Calculated properties

compound  space group  case  method  atomic volume [Å3/atom]  experiment
Sn2Ti5S12  C2/m, No. 12  -  r2SCAN+rVV10  21.8  -
FeLi2O4  I-4, No. 82  -  GGA-PBE  12.7  -
Hg2Bi2Te3  P-3m1, No. 164  -  r2SCAN+rVV10  34.1  -
FeSrH8  P42/nmc, No. 137  non-spin-polarized  GGA-PBE  8.3  -
InCuSe2  Pna21, No. 33  -  r²SCAN  24.6  InCuSe2 (I-42d): volume 24.24 Å³/atom (diffraction)
Mn4Li5O10  P1, No. 1  -  r2SCAN+U  8.8  -
HgCsCl3  P3121, No. 152  -  r2SCAN+rVV10  30.8  HgCsCl3 (P21/c): volume 31.11 Å³/atom (diffraction)
Fe3ScC2  P6/mmm, No. 191  -  r²SCAN  9.8  -
CoBeO2  P41212, No. 92  -  r2SCAN+U  9.3  -
Ca3SbP  Pm-3m, No. 221  -  r2SCAN+rVV10  30.7  -
IrAsSe  P213  -  r²SCAN  17.8  -
Hf3AlSc3O12  R3, No. 146  -  GGA-PBE  11.3  -